Simulation summary

In the lab, GaAsO4 (P3121) shows a = 4.997, c = 11.386 Å (experimental value quoted from Cambon et al.). quartz-type GaAsO4 was studied in SCAN, where its unit-cell edge length a equals 4.974 Å and its length of lattice vector c equals 11.429 Å.
As measured, CdCr2O4 (Fd-3m) has a = 8.596 Å (cubic spinel, powder, 300 K, X-ray diffraction). spinel CdCr2O4 [Fd-3m] was studied in vdW-DF2, where its unit-cell edge length a equals 8.829 Å.
Within revPBE+D3, I1 S1 Sc1 [Pmmn] (remark: it relaxed far from the starting structure) is found to have a unit-cell edge length a of 3.852 Å, a length of lattice vector b of 5.052 Å and a length of lattice vector c of 8.545 Å.
Measurements on RbCoF3 (Pm-3m) find a = 4.127 Å. perovskite RbCoF3 was studied in RPBE, where its unit-cell edge length a equals 4.267 Å.